When francium palladium fluoride (Fr2PdF6) in #225 is calculated with SCAN+rVV10, the electron effective mass is 3.21 electron masses.

We ran MGGAC on Cd2HgSe2Te in P3m1 and found that its electron effective mass is 0.11 electron masses.

We ran PBEsol on Mg2Fe3Al intermetallic in #166 and found that its lowest optical phonon at the zone centre (negative if imaginary) is 147.5 cm⁻¹.

We ran BLYP on B2 Pb1 S6 Sr1 in #148 and found that its calculated band gap is 0.00 eV.

We ran B3PW91 on C2 Mn1 N2 S2 in #12 (up-up-down spin configuration) and found that its calculated band gap is 3.71 eV. Experimentally, C2 Mn1 N2 S2 (C2/m) has a band gap of 4.2 eV (powder, diffuse reflectance).

We ran rVV10 on C18H10F2N2O4 in #2 (at 3 gigapascals) (remark: without LO-TO splitting) and found that its highest zone-center phonon is 3223 cm⁻¹.

When strontium carbide in #2 (relaxed from P-1 polymorph 2) is calculated with PBEsol, the volume is 18.6 Å³ per atom. Experiment gives SrC2 (I4/mmm) a volume of 19.09 Å³/atom (diffraction).

We ran r2SCAN on titanium tin oxide (Ti3SnO8) in #3 (+0.75% [100] uniaxial strain) and found that its volume is 10.7 Å³ per atom.

We ran r2SCAN+D3(BJ) on Pt3 Se7 Te1 Zr1 in #156 (-3% [11-20] uniaxial strain) and found that its density of states within about 0.4 eV of the Fermi level is 0.180 states/eV per atom, its energy relative to the unstrained cell is 7.670 meV/atom and its uniaxial stress, positive in tension is -3.593 GPa.

When Fe3MnNi12 intermetallic in #123 is calculated with PBEsol, the elastic constant C13 is 176.9 GPa, the elastic constant C33 is 313.6 GPa, the elastic constant C44 is 153.9 GPa, the largest spin moment on one atom is 3.214 μB, the Poisson's ratio (Hill average) is 0.286 and the longitudinal speed of sound in a polycrystal is 6.391 km/s.

When lanthanum scandium copper oxide (LaScCu2O4) in #164 is calculated with GAM (remark: without LO-TO splitting), the highest zone-center phonon is 653 cm⁻¹.

When TiMn4In intermetallic in #216 is calculated with PET-OMat-S (machine-learned potential), the shear modulus (Hill average) is 59.62 GPa, the Young's modulus (Hill average) is 157.7 GPa, the elastic constant C11 is 219.3 GPa, the elastic constant C12 is 112.6 GPa, the elastic constant C44 is 64.20 GPa and the Poisson's ratio (Hill average) is 0.323.

When cristobalite-type germania in #92 is calculated with PBEsol, the calculated band gap is 3.38 eV. In experiments on GeO2 (rutile, P42/mnm), the band gap is 4.68 eV (10 K, optical absorption).

We ran OFR2 on CaGaSn intermetallic in #194 and found that its formation energy is -0.56 eV per atom.

When lead(II,IV) oxide in #55 ((001) plane strained biaxially by +1%, remaining dimensions unchanged) is calculated with PBEsol, the hole mass (harmonic mean over directions) is 0.472 m_e, the energy relative to the unstrained cell is 0.911 meV/atom and the mean in-plane stress, positive in tension is 0.839 GPa.

We ran PBEsol on MnFe2Al3 in Cmmm and found that its magnetic moment is 0.53 μB per atom.